DFT results

When TiBiMn₂O₆ [R3] is calculated with PBEsol, the net moment is 0.10 μB per atom.
We ran revPBE on a two-dimensional crystal of TaWTe₄ (isotropic in-plane strain of -1%) and found that its density of states within about 0.2 eV of the Fermi level is 0.629 states/eV per atom.
When NbMoN₂ [P-3m1] (-3% uniaxial deformation along [0001]) is calculated with WC, the density of states within about 0.2 eV of the Fermi level is 0.398 states/eV per atom.
We ran r2SCAN on RbCdBr₃ [P6₃mc] and found that its density is 4.290 g/cm³, its mean distance to the nearest neighbour is 2.989 Å, its lattice constant a is 7.619 Å, its lattice constant c is 6.740 Å and its shortest distance from Cd to another atom is 2.784 Å. Measurements on RbCdBr3 (NH4CdCl3 type, Pnma) find a density of 4.68 g/cm³.
We ran MACE-MPA-0 (machine-learned potential) on hcp Ag [P63/mmc] and found that its volume is 18.0 Å³ per atom. In experiments on Ag (P63/mmc), the volume is 17.81 Å³/atom (diffraction).
We ran PBEsol on ordered Pd₂Ge₀.₅Si₀.₅ [P-6] and found that its density of states within about 0.4 eV of the Fermi level is 0.212 states/eV per atom.
When PtPdSi [I-4m2] is calculated with PBEsol, the bulk modulus is 207 GPa.
We ran PBE on ordered AlP₀.₅As₀.₅ [R3m] and found that its volume is 22.2 Å³ per atom.
When Ti₃Ni₃GeSi₂ [P-62m] (12 GPa) is calculated with CHGNet 0.3.0 (machine-learned potential), the volume is 12.6 Å³ per atom.
When CuPt-ordered In₀.₅Ga₀.₅P [R3m] is calculated with TPSS, the computed smallest direct gap is 0.707 eV. As measured, it has a band gap of 1.85 eV (CuPt-ordered, 298 K, ordered alloy, smallest gap observed).
When ZrWN₂ [P-6] is calculated with SevenNet-l3i5 (machine-learned potential), the shear modulus (Hill average) is 44.79 GPa, the Young's modulus (Hill average) is 127.2 GPa, the elastic constant C11 is 304.1 GPa, the elastic constant C12 is 269.9 GPa, the elastic constant C13 is 203.3 GPa and the elastic constant C33 is 435.8 GPa.
When C40 CrSi₂ (+2.4% uniaxial deformation along [0001]) is calculated with rSCAN, the volume is 11.8 Å³ per atom. Experimentally, unstrained CrSi2 (P6422) has a volume of 12.02 Å³/atom (diffraction).
When a sheet of Sn2SSe3 (on the lattice of Mo2SSe3) is calculated with PBEsol, the mean distance to the nearest neighbour is 2.594 Å, the height between the outermost atoms is 6.412 Å and the mean distance from the Sn site to its 6 nearest neighbours is 2.680 Å.
When fcc Ni is calculated with PBE, the bulk modulus is 200 GPa. Experiment gives it a bulk modulus of 177 GPa (fcc).
We ran PW91 on ordered InGa₀.₅Al₀.₅Se₃ [R3] (remark: doubtful) and found that its density of states within about 0.2 eV of the Fermi level is 0.021 states/eV per atom.
We ran PBEsol on ordered In₀.₅Ga₀.₅As₀.₅P₀.₅ [Cm] ((010) in-plane biaxial strain of -1%) (remark: doubtful: the gap is so narrow that the bands may be inverted) and found that its hole mass (harmonic mean over directions) is 0.078 m_e.
We ran PBE+U on ScNiBO₄ [Pmc2₁] and found that its volume is 10.4 Å³ per atom.
We ran MACE-MPA-0 (machine-learned potential) on LaCrO₃ [R-3c] (+1.5% uniaxial deformation along [0001]) and found that its volume is 12.4 Å³ per atom. When unstrained LaCrO3 (R-3c) is measured, the volume is 11.79 Å³/atom (diffraction).
We ran WC on MgCu₂ [I4/mmm] (-3% uniaxial deformation along [100]) (remark: doubtful) and found that its energy relative to the unstrained cell is 0.591 meV/atom.
We ran LDA on ordered BaZr₀.₅Ti₀.₅O₃ [Fm-3m] ((001) in-plane biaxial strain of +1%) and found that its computed smallest direct gap is 2.248 eV.
When ordered W₀.₅Mo₀.₅Te₂ [P-6m2] ((0001) in-plane biaxial strain of +1%) is calculated with WC, the computed smallest direct gap is 0.848 eV.
We ran LDA on ordered Si₀.₅Sn₀.₅ [P6₃mc] and found that its elastic constant C33 is 150.4 GPa, its elastic constant C44 is 34.49 GPa, its Poisson's ratio (Hill average) is 0.231, its Vickers hardness (empirical estimate) is 6.552 GPa, its longitudinal speed of sound in a polycrystal is 5.132 km/s and its transverse speed of sound in a polycrystal is 3.034 km/s.
When SiPd [F-43m] is calculated with r2SCAN, the computed band gap is 0.00 eV. Measurements on SiPd (B31, Pnma) find a band gap of 0 eV (a metal, no gap).
We ran SevenNet-l3i5 (machine-learned potential) on Zr2TiVC4 [Pmmm] (+1% uniaxial strain along [100]) and found that its energy relative to the unstrained cell is 1.353 meV/atom and its uniaxial stress, positive in tension is 3.752 GPa.